| Compound | Symmetry | System | Theory | Result | observed |
|---|---|---|---|---|---|
| RhZr2 | I4/mcm | - | HSE06 | density of states within about 0.4 eV of the Fermi level 0.835 states/eV per atom | - |
| tetragonal diiron boride | I4/mcm, No. 140 | - | GGA-PBEsol | density of states within about 0.4 eV of the Fermi level 0.873 states/eV per atom; spin polarisation near the Fermi level -4.70 %; largest spin moment on one atom 1.697 μB | ordered moment 1.9 μB (tetragonal CuAl2-type, for Fe) |
| Fe8Co2GaSn | I4/mmm, No. 139 | - | LDA | density of states within about 0.4 eV of the Fermi level 1.094 states/eV per atom; spin polarisation near the Fermi level -30.01 %; largest spin moment on one atom 2.569 μB | - |
| Ge4Sn | C2/m, No. 12 | - | rev-vdW-DF2 | density of states within about 0.4 eV of the Fermi level 0.067 states/eV per atom | - |
| Ta4CuNi2 | Cmmm, No. 65 | - | GGA-PBEsol | density of states within about 0.4 eV of the Fermi level 0.922 states/eV per atom; shear modulus (Hill average) 114.1 GPa; Young's modulus (Hill average) 292.0 GPa; highest zone-centre vibration of the computed cell 326.9 cm⁻¹; energy of mixing from Ta4Cu3 and Ta4Ni3 in the P6/mmm structure 14.03 meV/atom; Poisson's ratio (Hill average) 0.280 | - |
| LaLu2Ag | P4mm, No. 99 | - | optPBE-vdW | density of states within about 0.4 eV of the Fermi level 1.357 states/eV per atom | - |
| InAl5P3Bi3 | P3m1, No. 156 | in the unit cell of InAl5P3Sb3 | vdW-DF-cx | density of states within about 0.4 eV of the Fermi level 0.159 states/eV per atom | - |
| W2SiC | Imm2, No. 44 | - | GGA-PBEsol | density of states within about 0.4 eV of the Fermi level 0.308 states/eV per atom; highest zone-centre vibration of the computed cell 616.1 cm⁻¹; energy of mixing from WC and WSi in the P-6m2 structure 400.2 meV/atom | - |
| Pt3Te2Se4 | Cm, No. 8 | - | HSE06+D3(BJ) | density of states within about 0.4 eV of the Fermi level 0.216 states/eV per atom | - |
| Rb2PdCuCl6 | Fm-3m, No. 225 | - | WC | density of states within about 0.4 eV of the Fermi level 0.231 states/eV per atom | - |
| ScAuAg | P4/mmm, No. 123 | - | r2SCAN+SOC | density of states within about 0.4 eV of the Fermi level 0.344 states/eV per atom | - |
| Ti3FeIrGa3 | P-6, No. 174 | - | vdW-DF2 | density of states within about 0.4 eV of the Fermi level 0.573 states/eV per atom | - |
| CaYRh2 | Cmmm, No. 65 | - | HSE06 | density of states within about 0.4 eV of the Fermi level 0.293 states/eV per atom | - |
| SrPdAl3 | Fmm2 | - | GGA-PBEsol | density of states within about 0.4 eV of the Fermi level 0.464 states/eV per atom | - |
| TiMo3Se2Te6 | P3m1 | - | LAK | density of states within about 0.4 eV of the Fermi level 0.226 states/eV per atom | - |
| CdFeSn | P4/nmm, No. 129 | - | r2SCAN+rVV10 | density of states within about 0.4 eV of the Fermi level 0.536 states/eV per atom; highest zone-centre vibration of the computed cell 213.4 cm⁻¹; largest spin moment on one atom 2.879 μB | - |